HfS3 (P2_1/m, monoclinic) / r²SCAN+D3(BJ) / computed smallest valence-to-conduction band gap at the same k-point: 1.510 eV [observed: HfS3 (monoclinic ZrSe3-type, P21/m): smallest direct gap = 2.3 eV (nanostructure, UV-vis-NIR absorption)]
Pb2ZrTiO6 (P4mm, tetragonal) / HSE06 / computed smallest valence-to-conduction band gap at the same k-point: 4.022 eV